formula	space group	case	theory	remark	result	experiment
CsBaSb	P4/nmm	-	PET-OMat-S+D3(BJ) (machine-learned potential)	-	frequency of the lowest Γ-point optical mode (negative values denote imaginary frequencies) 37.82 cm-1	-
Hf$_{4}$CuC$_{2}$S	P$\bar{6}$m2	-	HSE06	-	E$_{form}$ -0.96 eV/atom	-
MoSnS$_{4}$	I$\bar{4}$	-	LDA	doubtful: the gap is so narrow that the bands may be crossed or inverted	calculated minimum vertical band gap 0.204 eV	-
NbW4RuC6	P-6m2	-	r²SCAN	-	basal-plane ρ$_{e}$-ph at 300 K 30.68 μΩ-cm; c-axis electron-phonon resistivity at 300 K 890.5 μΩ-cm; electron MFP at 300 K 4.114 nm	-
LaNiSi$_{2}$	R$\bar{3}$m	-	PBEsol	-	E$_{form}$ -0.83 eV/atom	-
AuNi$_{2}$In	I$\bar{4}$m2	-	PBEsol	-	near-Fermi-level density of states (DOS, window half-width ≈ 0.2 eV) 0.594 states/eV per atom; mean Fermi velocity ⟨v$_{F}$⟩ 4.627 10⁵ m/s; Voigt–Reuss–Hill shear modulus 41.41 GPa; E$_{VRH}$ 114.8 GPa; C$_{11}$ 193.1 GPa; C$_{12}$ 165.7 GPa	-
ordered CsBaAs$_{0.5}$Sb$_{0.5}$	P4mm	at 1 GPa	r²SCAN	-	atomic volume 46.4 Å^3/atom	-
CuAu-ordered copper aluminium diselenide	P$\bar{4}$m2	-	r²SCAN+D3(BJ)	-	atomic volume 21.1 Å^3/atom	CuAlSe2 (I-42d): volume 21.54 Å³/atom (diffraction)